Calculated properties

compound & space group & case & observed & method & remark & top optical phonon [cm⁻¹] \\
\hline
MgTiF6 (magnesium titanium fluoride) & Fm-3m & - & - & PET-MAD-S 1.6 (machine-learned potential) & without LO-TO splitting & 655 \\
TiW2SiC4 & P3m1 & -1% biaxial strain in the (0001) plane & - & PBEsol & without LO-TO splitting & 768 \\
Lu2B2O4SeS & Cm & - & - & PBEsol & without LO-TO splitting & 1487 \\
FeRh2In intermetallic & Fm-3m & - & - & HSE06 & without LO-TO splitting & 208 \\
L12 Ni3Ge & Pm-3m & - & - & LDA & without LO-TO splitting & 311 \\
ordered ZnSe0.8Te0.2 & I-4m2 & -2% biaxial strain in the (100) plane & - & r²SCAN & without LO-TO splitting & 239 \\
Ag2Cu & I4/mcm & - & - & EAM (force field) & without LO-TO splitting & 285 \\
TiRuAl2 intermetallic & F-43m & - & - & r²SCAN & without LO-TO splitting & 386 \\
Cs2HgIBr3 & Immm & - & - & PBEsol & without LO-TO splitting & 133 \\
Zr3TaV4Ge4 & I4mm & - & - & HSE06 & without LO-TO splitting & 346 \\
SbInSe3 & P2_1/m & on the lattice of SbInS3 & - & PBEsol & without LO-TO splitting & 212 \\
WCu4 & I4/m & - & - & MACE-MPA-0 (machine-learned potential) & doubtful: it relaxed to a cell whose proportions differ from the given one's by over 8%; without LO-TO splitting & 204 \\
Ba2ZrTiO6 (barium zirconium titanium oxide) & Fm-3m & - & - & PBEsol & without LO-TO splitting & 779 \\
ZrHf3CN3 & Pm-3m & -0.8% biaxial strain in the (110) plane & - & PET-OMat-S (machine-learned potential) & without LO-TO splitting & 582 \\
Sc6AlGaSi4 (scandium aluminum gallium silicide) & C2/m & -1.6% biaxial strain in the (001) plane & - & PBEsol & without LO-TO splitting & 413 \\
HfNiBi intermetallic & F-43m & -3% biaxial strain in the (110) plane & - & HSE06 & without LO-TO splitting & 219 \\
HfZr2TaN4 (hafnium zirconium tantalum nitride) & P3m1 & - & - & PBEsol & without LO-TO splitting & 665 \\
MnPd2Cu intermetallic & Fm-3m & - & - & PBEsol & without LO-TO splitting & 225 \\
Zn2GeSiSb4 & I-4 & - & - & PET-OMAD-S+D3(BJ) (machine-learned potential) & without LO-TO splitting & 343 \\
AlGa2PAs2 & Imm2 & - & - & PBEsol & without LO-TO splitting & 415 \\
W4Nb3 & R3m & - & - & PBEsol & without LO-TO splitting & 255 \\
HfK2TeO6 & Fm-3m & -2.4% uniaxial strain along [001] & - & r²SCAN & without LO-TO splitting & 886 \\
ScGe2 (scandium germanide) & Cmcm & - & - & PET-OMAD-S (machine-learned potential) & without LO-TO splitting & 271 \\
HP3-SiS2 & - & -1.6% biaxial strain in the (001) plane & unstrained SiS2 (bulk chain structure of edge-sharing tetrahedra, Ibam): highest zone-centre phonon 630 cm⁻¹ (Raman) & PBEsol & without LO-TO splitting & 540 \\